DFT (r2SCAN) run on tetragonal PdS finished: B_0 = 124 GPa
r²SCAN+U run on VMgO2 (I41/amd) (remark: without scattering by spins) finished: lattice thermal conductivity along the a axis at 300 K from the Boltzmann transport equation with r2SCAN+U = 33.80 W/(m·K), κ_lat,b (300 K, BTE, r²SCAN+U) = 33.80 W/(m·K), lattice thermal conductivity along the c axis at 300 K (BTE, r2SCAN+U) = 32.64 W/(m·K), phonon thermal conductivity κ_ph in the direction where it is highest, from the Boltzmann equation with r2SCAN+U at 300 K = 33.80 W/(m·K), directionally averaged isotopically pure lattice thermal conductivity κ_lat at 300 K from the Boltzmann transport equation with r²SCAN+U = 34.10 W/(m·K)
DFT (r2SCAN) run on SrTa2O6 (Pnma), (101) surface finished: surface energy σ = 1.1 J/m²
r²SCANh run on PtGeP2 (Pbcn) finished: net magnetization = 0.0 μB per atom
DFT (r2SCAN) run on PdAs (P63/mmc) finished: calculated density = 8.64 g/cm^3, energy above the lowest-energy combination of other phases = 65 meV per atom, E_coh per atom = 3.77 eV/atom, N(E_F) = 0.43 per eV per atom
AMSET without the carriers' screening of phonons (r²SCAN's bands fitted to HSE06's, with spin-orbit coupling) run on InZnON (Pca21) finished: fraction of hole scattering due to polar phonons in the pure crystal at 600 K = 86 %, p-type power factor anisotropy at 600 K (AMSET, best-axis peak over worst-axis value at the same doping) = 6.3, doping-optimised p-type AMSET power factor along the most favourable axis at 600 K = 12.8 μW/(cm K²), p-type conductivity at p = 10¹⁹ cm⁻³ and 600 K (AMSET) = 4 S/cm, μ_p from AMSET at 600 K and 10¹⁹ holes/cm³ = 3 cm2/V·s
DFT (r2SCAN) run on NiTeS (Pnma) finished: shear elastic modulus = 47 GPa, Young's modulus of elasticity = 118 GPa
hybrid DFT (HSE06) run on monoclinic WCaSr2O6 finished: calculated lowest direct bandgap = 4.75 eV, calculated band gap with SOC = 4.66 eV, calculated density = 5.94 g/cm^3, energy above the lowest-energy combination of other phases = -36 meV per atom [expt.: band gap 3.51 eV (double perovskite, powder, optical gap quoted from earlier work)]
DFT (r2SCAN) run on Os4Re4Ge13 (C2/c) finished: mean atomic volume = 15 Å3/atom
DFT (r2SCAN) run on CuCs3GeTe4 (P212121) finished: net magnetization = 0.0 μB per atom
hybrid DFT (HSE06) run on NH4AlGeO4 (I-4) finished: calculated lowest direct bandgap = 6.00 eV
hybrid DFT (HSE06) run on Mo3Gd2Ba6O18 (R-3) finished: calculated lowest direct bandgap = 3.38 eV
DFT (r2SCAN) run on CaLa2PdAu5In3 (I-4m2) finished: principal plasma energy ratio ħω_p,mid/ħω_p,max = 1, total solar absorptance of a smooth, flat surface = 28 %, visible light transmittance of a film 10 nm thick = 48 %, plasmonic quality factor −ε_1/ε_2 at 633 nm = 1.61, power reflection coefficient at 633 nm = 76 %, reflectance difference between polarizations at 633 nm = 1 points
DFT (r2SCAN) run on ZnS2 (Pa-3) finished: shear elastic modulus = 41 GPa, Young's modulus of elasticity = 105 GPa
r²SCAN, an upper bound run on ordered Mg0.5Zn0.5O (Pna21) finished: polar well depth = 9.2 meV per atom, ferroelectric switching barrier = 27.7 meV per atom
Boltzmann transport at a constant relaxation time (r²SCAN's bands fitted to HSE06's, with spin-orbit coupling) run on LiCuO (I4/mmm), temperature: 600, bands: hse06, doping: 21 finished: thermopower at 600 K for hole doping of 10²¹ cm⁻³ within the constant scattering time approximation = 113 uV/K, hole transport effective mass at 600 K and a carrier density of 10²¹ cm⁻³ = 3.03 m_e, Fermi surface complexity factor at a hole concentration of 10²¹ cm⁻³ and 600 K = 0.6, peak thermoelectric power factor (PF) for holes at 600 K with a constant relaxation time of 10 fs = 13.2 μW/(cm K²), maximum p-type power factor along the best axis at 600 K (τ = 10 fs) = 19.6 μW/(cm K²), p-type power factor anisotropy at 600 K (best-axis peak over worst-axis value at the same doping) = 2.3